At the optB88-vdW level, CuY2Se (#11) shows a density of electronic states g(E) within roughly 0.4 eV on either side of the Fermi level of 0.693 states/eV per atom.
At the WC level, the (001) face of InCaF6 (#225) (t_film = 17.2 Å) shows a density of electronic states g(E) within roughly 0.2 eV on either side of the Fermi level of 1.940 states/eV per atom.
At the HSE level, the point defect V_{Sn}^{×} (6-fold site) in Sn3P4 (#166) (supercell of 28 atoms) shows a density of electronic states g(E) within roughly 0.4 eV on either side of the Fermi level of 0.338 states/eV per atom.
At the MS1 level, the point defect O_{i}^{×} in AlGa4Mn (#140) (24-atom supercell, referenced to the pure elements) (remark: doubtful: it includes the strain energy of another functional's geometry) shows an E_f of -1.55 eV.
According to HSEsol, the (010) face of ZrLi2O3 (#65) (t_film = 9.5 Å) has a calculated direct gap E_g,dir of 5.739 eV. Experimentally, bulk ZrLi2O3 (C2/c) has a smallest direct gap of 5.5 eV (powder, UV-vis diffuse reflectance).
At the GGA-PBEsol level, a (100) film of AlZn2Mg2 (ca. 13 Å thick, in the ordered crystal's own setting, outermost Mg sites occupied by Pb) shows a work function φ of 4.04 eV.
At the rev-vdW-DF2 level, Fe4Sc2SiGeC2 (#38) (remark: doubtful: it includes the strain energy of another functional's geometry) shows an enthalpy of mixing ΔH_mix from the Cmcm end members ScFe2SiC and ScFe2GeC of -2.656 meV atom⁻¹.
At the PET-OMat-S (machine-learned potential) level, La5PAs4 (#71) shows a volume per atom of 29.3 Å³ per atom.